Computed values

1. LaBiO3 (#161): r2SCAN meta-GGA (remark: doubtful: it includes the strain energy of another functional's geometry) formation energy -2.5 eV per atom
2. CdZn3S3Se (Cm): MACE-MPA-0+D3(BJ) (machine-learned potential) formation energy -0.8 eV per atom
3. Ga3P2As (#36): DFT (PBE) formation energy -0.4 eV per atom
4. Nb5Sb4 (#87): MACE-MPA-0 (machine-learned potential) formation energy -0.3 eV per atom
5. NbSiC2 (#160): PET-OMat-S (machine-learned potential) formation energy 0.1 eV per atom
6. Hg2CdS3 (#156): MACE-MPA-0 (machine-learned potential) formation energy -0.3 eV per atom
7. MnCs2H6 (#225): DFT (PBEsol) formation energy -0.1 eV per atom
8. Fe2Co4InAl (R-3m): DFT (PBEsol) formation energy -0.1 eV per atom
9. AlIn3 (Pm-3m): revPBE formation energy 0.1 eV per atom
10. Ga2TeSe (#8): PBE+D3(BJ) formation energy -0.4 eV per atom
11. CdMgZnO3 (P1): r2SCAN meta-GGA formation energy -1.9 eV per atom
12. SrCuZnGe2 (I-4m2): PET-OMat-S (machine-learned potential) formation energy -0.4 eV per atom
13. NbTaTi2O8 (#71): DFT (PBE) (remark: doubtful: it includes the strain energy of another functional's geometry) formation energy -2.8 eV per atom
14. vacancy-ordered double perovskite Cs2SnCl6 (Fm-3m): DFT (PBE) formation energy -1.6 eV per atom
15. ScNbO4 (I41/a): r2SCAN meta-GGA formation energy -3.4 eV per atom
16. pyrite-type Bi2Pt (#205): rev-vdW-DF2 (remark: doubtful: it includes the strain energy of another functional's geometry) formation energy -0.1 eV per atom
17. Al2CS (R3m): DFT (PBE) formation energy -0.5 eV per atom
18. InAlGa2O6 (#8): PBEsol+D3(BJ) (remark: doubtful: it includes the strain energy of another functional's geometry) formation energy -2.1 eV per atom
19. NiCoSi4 (#166): DFT (PBE) (remark: doubtful: it includes the strain energy of another functional's geometry) formation energy -0.4 eV per atom
20. NbTaLiNaO6 (#146): PW91 (remark: doubtful: it includes the strain energy of another functional's geometry) formation energy -2.7 eV per atom
21. In8La6ICl (#87): MACE-MPA-0 (machine-learned potential) formation energy -0.8 eV per atom
22. SnCuO2 (#99), sheet, 1 ML: DFT (PBEsol) (remark: doubtful: it includes the strain energy of another functional's geometry) formation energy -0.8 eV per atom
23. NiCoGeSi (#26): DFT (PBEsol) formation energy -0.5 eV per atom
24. cuprostibite (Cu2Sb): PET-OMat-S (machine-learned potential) formation energy 0.0 eV per atom [measured: formation enthalpy = -12 kJ/mol, or -0.04 eV/atom (thermochemical compilation)]
25. Ge3Sb2SeS2Te3 (#8): DFT (PBEsol) formation energy -0.1 eV per atom
26. CrV2Cs3F12 (#38): DFT (PBE) (remark: doubtful: it includes the strain energy of another functional's geometry) formation energy -3.1 eV per atom
27. ZrHfO4 (#50): MACE-MPA-0 (machine-learned potential) formation energy -3.6 eV per atom
28. Mo2WSi6 (#21): DFT (PBE) (remark: doubtful: it includes the strain energy of another functional's geometry) formation energy -0.4 eV per atom
29. Al2Ga5InP6Sb2 (#6): DFT (PBEsol) formation energy -0.3 eV per atom
30. ZnMg4O5 (#166): PBE+D4 (remark: doubtful: it includes the strain energy of another functional's geometry) formation energy -2.5 eV per atom
31. InGa5P3As3 (Cm): rSCAN (remark: doubtful: it includes the strain energy of another functional's geometry) formation energy -0.5 eV per atom
32. NbTaNa2O6 (#5): MACE-MPA-0+D3(BJ) (machine-learned potential) formation energy -2.7 eV per atom